Measurements on SnO2 (P42/mnm) find a volume of 11.92 Å³/atom (diffraction). At the DFT-HSE06 level, orthorhombic SnO2 [Pnma] shows an atomic volume of 14 A^3/atom. According to DFT (LDA), triclinic HgAlGaTe2Se2 [P1] has an atomic volume of 28 A^3/atom. At the r2SCAN+SOC level, trigonal TaMoAs2 [P-3m1] shows an atomic volume of 17 A^3/atom. At the DFT-r2SCAN level, monoclinic NaHgSe [C2/m] shows an atomic volume of 29 A^3/atom. At the rev-vdW-DF2 level, monoclinic Sb8Te3 [C2/m] shows an atomic volume of 32 A^3/atom. According to r2SCAN+D3(BJ), monoclinic Bi2SSeI2 [Pm] has an atomic volume of 36 A^3/atom. When Nb3Sn (Pm-3n) is measured, the volume is 18.33 Å³/atom (diffraction). At the DFT-r2SCAN level, A15 Nb3Sn [Pm-3n] shows an atomic volume of 19 A^3/atom. At the DFT-r2SCAN level, monoclinic K3NaCu4S4 [C2/m] shows an atomic volume of 21 A^3/atom.